| formula | space group | system | theory | remark | net moment [μB/atom] | measured |
|---|---|---|---|---|---|---|
| VIr | Pm-3m | - | DFT-LDA | - | 0.48 | - |
| Ni7CuN2 | P4/mmm | - | LAK | - | 0.35 | - |
| Cr2TaWN4 | P3 | - | DFT (r2SCAN) | - | 0.32 | - |
| L10 PdFe | P4/mmm | - | WC | not the ground state | 0.00 | Fe0.5Pd0.5 (alloy, Fm-3m): saturation moment per atom = 1.586 μB |
| CrMg6 | Fm-3m | - | DFT (r2SCAN) | not the ground state | 0.52 | - |
| Mn2Ru5RhGa4 | Cm | biaxially strained by +3% in the (010) plane | hybrid DFT (HSE06) | not the ground state | 0.50 | - |
| Nb6Co7 | R-3m | at the lattice parameters of Nb6Pd7 | hybrid DFT (HSE06) | - | 1.14 | - |
| Nb4V4Ru4Al3Ga | P-43m | - | revTPSS | - | 0.73 | - |
| ZnMnAsO | P4/nmm | spins parallel | DFT-LDA | - | 1.02 | - |
| RuIr2Co | Pmmm | spins parallel | PBEsol+SOC | doubtful | 0.24 | - |
| RuIrCo4 | C2/m | - | AM05 | - | 1.28 | - |
| PbRuO3 | Pnma | at p = 4 GPa | DFT (r2SCAN) | - | 0.40 | - |